formula, space group, system, theory, remark, result, experiment
monoclinic Sn2P2Se6 (tin hexaselenohypodiphosphate), "P21/c, no. 14", -, r2SCANh, -, formation energy -0.29 eV per atom, -
LuNi2B2C, I4/mmm, -, PBE+D3, -, volume 10.3 Å³ per atom, -
monoclinic YCl3 (yttrium trichloride), "C2/m, no. 12", -, B3LYP, it relaxed far from the starting structure, calculated band gap 6.85 eV, -
tetragonal FeSb2O4, "P42/mbc, no. 135", -, r2SCAN0, -, calculated least direct gap 2.91 eV, -
InBr3, C2/m, -, BLYP, it relaxed far from the starting structure, volume 63.1 Å³ per atom, volume = 30.33 Å³/atom (diffraction)
O'3-NaNiO2, C2/m, -, BEEF-vdW, -, elastic constant C33 185 GPa; elastic constant C44 62.0 GPa; elastic constant C66 74.5 GPa, -
spinel cadmium selenochromite, -, -, PBE0, -, Debye temperature 272 K, "Debye temperature = 237 K (polycrystal, calorimetric, low-temperature heat capacity)"
Magnéli phase tetravanadium heptoxide, -, at the r2SCAN+U geometry, r2SCANh, -, calculated band gap 0.91 eV, band gap = 0.15 eV
kotoite (trimagnesium diborate), -, -, revPBE+D3, -, volume 9.3 Å³ per atom, volume = 9.29 Å³/atom (diffraction)
cubic AlSb (aluminium antimonide), "F-43m, no. 216", -, PBEsol, -, formation energy -0.12 eV per atom, "formation enthalpy = -50.2 kJ/mol, or -0.26 eV/atom (zincblende, 300 K)"
KYbW2O8, C2/c, -, r2SCANh, -, calculated band gap 3.31 eV, -
RbFeMo2O8, P-3m1, -, r2SCAN+U, with HSE06's ε∞, highest phonon at Γ with LO-TO splitting 984 cm⁻¹, -